moschelite (HgI) (I4/mmm): theory against experiment

### Formation energy
| source | value | notes |
|---|---|---|
| lab | -121.34 kJ/mol for Hg2I2, or -0.3144 eV/atom | formation enthalpy, 298 K |
| lab | -121.3 kJ/mol for Hg2I2, or -0.3143 eV/atom | formation enthalpy, 298 K |
| lab | -121 kJ/mol for Hg2I2, or -0.314 eV/atom | formation enthalpy, 298 K |
| lab | -28.88 kcal/mol for Hg2I2, or -0.3131 eV/atom | formation enthalpy, 298 K |
| SevenNet-0+D3(BJ) (machine-learned potential) | -0.474 eV/atom | calculated |
| vdW-DF3-opt2 | -0.225 eV/atom | calculated |
| r²SCAN+D3(BJ) | -0.479 eV/atom | calculated |
| rev-vdW-DF2 | -0.445 eV/atom | calculated |
| r²SCAN+rVV10 | -0.295 eV/atom | calculated |

### Lattice constant a
| source | value | notes |
|---|---|---|
| lab | 4.92 Å | tetragonal |
| lab | 4.897 Å | single crystal, 150 K, single-crystal X-ray diffraction |
| lab | 4.933 Å | D3_1 type |
| r²SCAN+D3(BJ) | 4.939 Å | calculated |

### Density
| source | value | notes |
|---|---|---|
| lab | 7.7 g/cm³ | tetragonal |
| lab | 7.75 g/cm³ | moschelite, X-ray density from cell |
| rev-vdW-DF2 | 7.62 g/cm³ | calculated |
| r²SCAN+D3(BJ) | 7.576 g/cm³ | calculated |
| r²SCAN+rVV10 | 7.74 g/cm³ | calculated |
| vdW-DF3-opt2 | 7.74 g/cm³ | calculated |